Calculated properties

At the HSE06+D3(BJ) level, Al4Se4BrClI2 in P1 shows a cell volume per atom of 28.3 Å^3/atom.
According to PBEsol, TiFeO3 in Amm2 has a cell volume per atom of 11.4 Å^3/atom. Measurements on TiFeO3 (R-3) find a volume of 10.53 Å³/atom (diffraction).
According to r²SCAN+D3(BJ)-ATM, KCd2InTeSe3 in Cm has a cell volume per atom of 31.6 Å^3/atom.
At the r2SCAN level, ScZrRuPt in F-43m (+1% biaxial strain in the (001) plane) shows a cell volume per atom of 17.5 Å^3/atom.
At the PBEsol level, half-Heusler HfPdSn (at 1.5 GPa) shows a cell volume per atom of 20.5 Å^3/atom. In the lab, HfPdSn (F-43m) at ambient pressure shows a volume of 20.83 Å³/atom (diffraction).
According to r²SCAN+rVV10, chalcopyrite AgFeSe2 in I-42d has a cell volume per atom of 23.6 Å^3/atom.
At the PET-OMat-S (machine-learned potential) level, ordered LiCl0.75Br0.25 in Pm-3m (-1.2% biaxial strain in the (001) plane) shows a cell volume per atom of 17.8 Å^3/atom.
According to MACE-MPA-0 (machine-learned potential), ordered In0.2Al0.8N in I-4m2 has a cell volume per atom of 11.6 Å^3/atom.
According to PET-OMAD-S (machine-learned potential), InPt2Si2 in C2/m has a cell volume per atom of 17.0 Å^3/atom.
At the r2SCAN level, CdAlSbS in R3m shows a cell volume per atom of 27.3 Å^3/atom.
At the PBEsol level, TiN shows a cell volume per atom of 9.3 Å^3/atom. In the lab, it shows a volume of 9.49 Å³/atom (diffraction).
At the LDA level, AgNCO in Cmcm (-1% biaxial strain in the (100) plane) (remark: doubtful: it relaxed to a cell whose proportions differ from the given one's by over 8%) shows a cell volume per atom of 13.3 Å^3/atom.
At the rev-vdW-DF2 level, MgH2CdO2Cl2 in P3m1 shows a cell volume per atom of 14.0 Å^3/atom.
At the SevenNet-0 (machine-learned potential) level, Sn4HgSeTe4 in R3m shows a cell volume per atom of 31.3 Å^3/atom.
According to HSEsol, Co2Si3 in P-3m1 has a cell volume per atom of 11.2 Å^3/atom.
At the PBEsol level, GaBiS3 in P2_1/m shows a cell volume per atom of 23.3 Å^3/atom.
At the r2SCAN level, AcHgO6I in P312 shows a cell volume per atom of 15.7 Å^3/atom.
At the optB88-vdW level, Mg6SiAl in P4/mmm shows a cell volume per atom of 20.0 Å^3/atom.
At the PBEsol level, Sr2La2NaLiS2Se4 in Amm2 shows a cell volume per atom of 25.8 Å^3/atom.
At the EAM (force field) level, Zr8FeNi3 in P422 shows a cell volume per atom of 17.9 Å^3/atom.
According to PBEsol, Ir2Ni in Immm has a cell volume per atom of 12.9 Å^3/atom.
According to OFR2, AgAsSe in P-3m1 has a cell volume per atom of 25.2 Å^3/atom.
At the OFR2 level, SrYAl4 in F-43m (+0.5% biaxial strain in the (110) plane) shows a cell volume per atom of 21.4 Å^3/atom.
According to rigid-ion Morse (force field), Ruddlesden-Popper Ba2SnO4 in I4/mmm (+1% uniaxial strain along [001]) has a cell volume per atom of 16.5 Å^3/atom. In experiments on unstrained Ba2SnO4 (I4/mmm), the volume is 16.17 Å³/atom (diffraction).
At the PBEsol level, W2Al2S5O3 in P1 shows a cell volume per atom of 15.5 Å^3/atom.
According to PET-OMAD-S (machine-learned potential), CaAlAs in I4/mmm has a cell volume per atom of 20.8 Å^3/atom.
At the PBEsol level, MgZnO2 in Pmmn (+0.75% biaxial strain in the (100) plane) shows a cell volume per atom of 9.6 Å^3/atom.
According to HSE06, rutile SnO2 in P42/mnm (+2% biaxial strain in the (100) plane) has a cell volume per atom of 12.2 Å^3/atom. Measurements on unstrained SnO2 (P42/mnm) find a volume of 11.92 Å³/atom (diffraction).
According to PET-OMAD-S (machine-learned potential), Nb2ZrTiN4 in P3m1 has a cell volume per atom of 10.5 Å^3/atom.
According to PET-MAD-S 1.6 (machine-learned potential), CsNbCl6 in R-3 (at 4 GPa) has a cell volume per atom of 24.7 Å^3/atom.
At the SevenNet-0+D3(BJ) (machine-learned potential) level, YSc3Ga2N6 in P2/m shows a cell volume per atom of 11.4 Å^3/atom.
According to PBEsol, CaAlLaAg in P4mm has a cell volume per atom of 25.4 Å^3/atom.